Simulation summary

tetragonal BaSrTe2 (barium strontium telluride) (space group P4/mmm, tetragonal) was studied in PBEsol, where its mean long-wavelength refractive index equals 2.505.

B2 CoFe (space group Pm-3m, cubic) (biaxial ε_∥ = -3%, (111) plane) was studied in PBEsol, where its magnetic moment equals 2.21 μB/atom. As measured, unstrained Fe0.5Co0.5 (Pm-3m) has a saturation moment per atom of 2.42 μB (magnetization).

Within PBEsol, tetragonal intermetallic Hf3Rh2Cu (space group P4/mmm, tetragonal) is found to have a frequency of the lowest Γ-point optical mode (negative values denote imaginary frequencies) of 60.13 1/cm.

tetragonal LaRu2Ga2C (lanthanum ruthenium gallium carbide) (space group P4/mmm, tetragonal) was studied in r2SCAN, where its formation enthalpy equals -0.50 eV per atom.

Within PBEsol, cubic Sr2AlNbO6 (strontium aluminum niobium oxide) (space group Fm-3m, cubic) (uniaxially strained by -0.8% along [110]) (remark: without LO-TO splitting) is found to have a highest Γ-point phonon frequency of 844 1/cm.

WZ GaAs (+6.75% [0001]/[11-20] shear strain) was studied in PBEsol, where its strain energy equals 11.01 meV per atom and its tangential stress equals 2.289 GPa.

Within vdW-DF3-opt2, trigonal PtTe2 (platinum telluride) (space group P-3m1, trigonal) (+2.25% [1-100]/[11-20] shear strain) is found to have a calculated bandgap of 0.00 eV. Experiment gives PtTe2 (1T monolayer, P-3m1) a band gap of 0.51 eV (monolayer, film, scanning tunneling spectroscopy).

tetragonal intermetallic TiWCu (space group P4/nmm, tetragonal) (biaxial ε_∥ = +3.6%, (110) plane) was studied in PET-MAD-S 1.6 (machine-learned potential), where its strain energy equals 35.29 meV per atom and its mean biaxial stress (tension positive) equals 10.22 GPa.